D022 VPt3 (space group #139) | SevenNet-l3i5 (machine-learned potential) | volume 15.0 Å³ per atom [experiment: volume = 14.36 Å³/atom (diffraction)]
Zr6FeCd5 (space group #71), at p = 2 GPa | OFR2 | density of states within about 0.4 eV of the Fermi level 0.762 states/eV per atom
LaSiNbO6 (space group #163) | HSE06 | density 5.247 g/cm³ | mean distance to the nearest neighbour 1.888 Å | lattice constant a 5.025 Å | lattice constant c 10.30 Å | mean distance from the Si site to its 6 nearest neighbours 1.795 Å
Ti2MoRuN4 (space group #187) | WC | theoretical band gap 0.00 eV
Sc2TiZnN (space group #123), [001] axis strained uniaxially by -1.5% | LDA | volume 14.8 Å³ per atom
BrI (space group F-43m) | rev-vdW-DF2 | volume 49.6 Å³ per atom
Ni2AgCu2Al5 (space group #12), +2.4% biaxial strain parallel to (010), zero out-of-plane strain | r2SCAN | mean distance to the nearest neighbour 2.491 Å | shortest distance from Ni to its first shell of neighbours 2.428 Å | longest distance from Ni to its first shell of neighbours 2.853 Å
Zn6Te5Se (space group C2/m) | SevenNet-0 (machine-learned potential) | shear modulus (Hill average) 17.72 GPa | Young's modulus (Hill average) 47.92 GPa | Poisson's ratio (Hill average) 0.352 | longitudinal speed of sound in a polycrystal 3.431 km/s | transverse speed of sound in a polycrystal 1.638 km/s | elastic Debye temperature 192.2 K
SrClI (space group #12), keeping the CaClI lattice | LDA | hole mass (harmonic mean over directions) 0.943 m_e
Ca4Sn3O10 (space group #139) | N12 | mean electron effective mass 0.35 electron masses
SiSn (space group P-3m1) | M06-SX (remark: doubtful) | theoretical band gap 0.78 eV
AgCu3Au3In (space group P-6m2) | SCAN | density of states within about 0.2 eV of the Fermi level 0.224 states/eV per atom
ordered In0.5Al0.5S (space group #122) | PBEsol | lowest optical phonon at the zone centre (negative if imaginary) 29.13 cm⁻¹ | mean electronic relative permittivity 8.200 | long-wavelength refractive index (mean over directions) 2.864
TaWN2 (space group P-6m2) | r2SCAN | lowest optical phonon at the zone centre (negative if imaginary) 127.5 cm⁻¹
Nb3VN5 (space group #8) | r2SCAN | volume 10.8 Å³ per atom
Ir4CuAuZn6 (space group #10) | vdW-DF2 (remark: doubtful: it includes the strain energy of another functional's geometry) | energy relative to the C2/m order -5.089 meV/atom